Simulation summary

Experiment gives unstrained B2O3 (P3121) a volume of 9.05 Å³/atom (diffraction). With r2SCAN+rVV10, we obtain for B2O3 in R-3c, no. 167 (biaxially strained by +3% in the (0001) plane) a V/N of 10 Å3/atom.